Calculated properties

Cu2ZnGeS4 [Ama2] by r2SCAN meta-GGA → CBM effective mass 0.17 m_0
orthorhombic Cs<sub>3</sub>AuGe<sub>4</sub> [Pmmn, No. 59], biaxially strained by +1.2% in the (001) plane by r2SCAN meta-GGA → V/N 37.5 Å^3/atom; vs measured: unstrained Cs3AuGe4 (Pmmn): volume 35.69 Å³/atom (diffraction)
tetragonal TiCo<sub>4</sub>Ge<sub>3</sub> [I4/mmm, No. 139], biaxially strained by +2.4% in the (001) plane by AM05 → magnetic moment per atom 0.27 μ_B/atom
trigonal NaCrS<sub>2</sub> [P-3m1, No. 164] by HSE06 hybrid DFT → B<sub>0</sub> 65 GPa
orthorhombic Au<sub>4</sub>AgSb [Cmmm, No. 65] by DFT (PBEsol) (remark: without LO-TO splitting) → ω<sub>max</sub>(Γ) 147 cm^-1
monoclinic B<sub>2</sub>SbAs [Cm, No. 8], uniaxial [100] strain of +1% by r2SCAN-L → directionally averaged hole effective mass (harmonic mean) 0.290 m_0, E<sub>strained</sub> − E<sub>unstrained</sub> 1.128 meV/atom, applied uniaxial stress (σ > 0 for tension) 2.366 GPa
Mg3SnSi2O8 [C2/m] by PBEsol+U → calculated VBM–CBM gap 2.25 eV
tetragonal Cd<sub>2</sub>SeTe [P-4m2, No. 115], uniaxial [100] strain of +2% by DFT (PBEsol) → CBM effective mass 0.04 m_0
rhombohedral Zr<sub>2</sub>AuIn<sub>3</sub> [R-3m, No. 166] by r2SCAN meta-GGA → E<sub>f</sub> -0.32 eV atom⁻¹
tetragonal Co<sub>4</sub>PtAl<sub>3</sub> [P4mm, No. 99] by WC → magnetic moment per atom 0.61 μ_B/atom
trigonal Y<sub>2</sub>Ni<sub>4</sub>In<sub>3</sub> [P-3m1, No. 164] by r2SCAN meta-GGA (remark: doubtful: it includes the strain energy of another functional's geometry) → E<sub>f</sub> -0.34 eV atom⁻¹
triclinic C<sub>6</sub>H<sub>16</sub>CoN<sub>10</sub>O<sub>8</sub> [P-1, No. 2], (001) biaxial strain, ε<sub>∥</sub> = +3.6%, ε<sub>⊥</sub> = 0 by r2SCAN0 → maximum atom-resolved spin moment 2.801 Bohr magnetons
rhombohedral BaCaZn<sub>2</sub> [R3m, No. 160] by HISS → density of states within about 0.2 eV of the Fermi energy 0.725 states/eV per atom, mean Fermi velocity ⟨v<sub>F</sub>⟩ 3.997 10⁵ m/s
Sr2CaPBi [P4/mmm, No. 123] by HSE06 hybrid DFT (remark: doubtful: it includes the strain energy of another functional's geometry) → E<sub>f</sub> -1.04 eV atom⁻¹
tetragonal OCl<sub>2</sub> [I4<sub>1</sub>/amd, No. 141], external pressure of 1 GPa by vdW-DF2 → V/N 21.0 Å^3/atom
tetragonal CaHfPb<sub>2</sub>O<sub>6</sub> [P4mm, No. 99] by r2SCAN meta-GGA → theoretical density 8.273 g/cm^3, average distance from each atom to its closest neighbor 2.147 Å, lattice constant a 4.116 Å, length of lattice vector c 8.638 Å
orthorhombic CrFCl<sub>2</sub> [Immm, No. 71], biaxially strained by -1% in the (001) plane by PBEsol+DMFT → calculated VBM–CBM gap 2.31 eV
trigonal FeCo<sub>9</sub>Pt<sub>2</sub> [P3m1, No. 156], biaxially strained by +2% in the (11-20) plane by HSE06 hybrid DFT → calculated VBM–CBM gap 0.00 eV
Ni3Sn [P63/mmc], +2% uniaxial strain along [0001] by LAK → density of states within about 0.2 eV of the Fermi energy 0.634 states/eV per atom
trigonal HfSnPtTe<sub>6</sub> [P3m1, No. 156] by SCAN+rVV10 (remark: doubtful: it includes the strain energy of another functional's geometry) → E<sub>f</sub> -0.47 eV atom⁻¹
Zr2Ni4GaSb [P-3m1] by r2SCAN meta-GGA → lattice constant a 4.134 Å, length of lattice vector c 8.176 Å, theoretical density 8.355 g/cm^3, average distance from each atom to its closest neighbor 2.530 Å, minimum first-shell distance around Sb 2.521 Å, first-shell Sb bond distance (max.) 2.521 Å
orthorhombic Sc<sub>2</sub>SnSe [Cmcm, No. 63] by DFT (PBEsol) → V/N 21.4 Å^3/atom
tetragonal TaMn<sub>2</sub>Ga [P4/mmm, No. 123], biaxially strained by +1.2% in the (001) plane by rMS-RPBEl → density of states within about 0.2 eV of the Fermi energy 0.519 states/eV per atom, mean Fermi velocity ⟨v<sub>F</sub>⟩ 2.471 10⁵ m/s, spin polarization P close to the Fermi level -87.50 %, maximum atom-resolved spin moment 1.238 Bohr magnetons, E<sub>strained</sub> − E<sub>unstrained</sub> 1.283 meV/atom, average in-plane stress (tensile positive) 1.150 GPa
Rb3MnO4 [I-42m], at 2 GPa by DD-r2SCANH → maximum atom-resolved spin moment 1.944 Bohr magnetons
rhombohedral Bi<sub>3</sub>InS<sub>6</sub> [R3m, No. 160], external pressure of 1 GPa by HSE06+D3 → calculated E<sub>g</sub> (direct) 1.461 eV
monoclinic V<sub>2</sub>Bi<sub>5</sub>O<sub>12</sub> [C2/m, No. 12], spin-polarized, FM by WC → calculated VBM–CBM gap 0.36 eV
trigonal Cs<sub>2</sub>NiTeO<sub>6</sub> [P-3m1, No. 164] by DFT (PBEsol) → elastic stiffness coefficient c<sub>33</sub> 222.5 GPa, elastic stiffness coefficient c<sub>44</sub> 6.83 GPa, ν (Hill average) 0.296
orthorhombic ZrCoGe [Pnma, No. 62], uniaxial [010] strain of +2% by r2SCAN meta-GGA → V/N 15.5 Å^3/atom
rhombohedral Al<sub>5</sub>N<sub>3</sub>PBi [R3m, No. 160] by PET-OMAD-S (machine-learned potential) → E<sub>f</sub> -0.73 eV atom⁻¹
tetragonal ZrTi<sub>2</sub>W [P4/mmm, No. 123] by WC → density of states within about 0.2 eV of the Fermi energy 1.554 states/eV per atom, mean Fermi velocity ⟨v<sub>F</sub>⟩ 3.101 10⁵ m/s
cubic C<sub>4</sub>H<sub>12</sub>Br<sub>4</sub>FeAs [F-43m, No. 216], external pressure of 1 GPa by HSE06+D3 → magnetic moment per atom 0.23 μ_B/atom
monoclinic VFe<sub>5</sub>S<sub>8</sub> [Pm, No. 6], (001) biaxial strain, ε<sub>∥</sub> = -2.4%, ε<sub>⊥</sub> = 0 by vdW-DF2 → density of states within about 0.4 eV of the Fermi energy 0.715 states/eV per atom